HSE gives KTlF4 (No. 152) a formation energy of -2.2 eV per atom.

r²SCAN gives Na2PoI6 (No. 162) an electronic permittivity by r2SCAN of 5.28.

r²SCAN predicts that LiLaSe2 (R-3m) has a volume of 26 Å³ per atom.

r²SCAN predicts that YMgPt2 (No. 194) has a magnetic moment of 0.0 μB per atom.

r2SCAN+rVV10 predicts that Eu(OH)2Cl (No. 11) (remark: the magnetic order is undecided) has a magnetic moment of 0.0 μB per atom.

r2SCAN+rVV10 gives La2InI2 (P-3m1) a formation energy of -1.2 eV per atom.

r²SCAN gives K2BeS2 (No. 14) a calculated band gap of 3.8 eV.

r²SCAN predicts that Ti2Be3Ga (R-3m) (no spin) has a shear modulus of 115 GPa and a Young's modulus of 269 GPa.

HSEsol gives cotunnite (PbCl2) (Pnma) a volume of 26 Å³ per atom. When it is measured, the volume is 25.91 Å³/atom (diffraction).

optB86b-vdW gives KCaAs (No. 194) a formation energy of -0.8 eV per atom.

r2SCAN+U predicts that Ba2SrF6 (No. 225) has a calculated band gap of 6.0 eV.

r2SCAN+rVV10 gives SrBi2O4 (No. 139) a calculated least direct gap of 1.45 eV.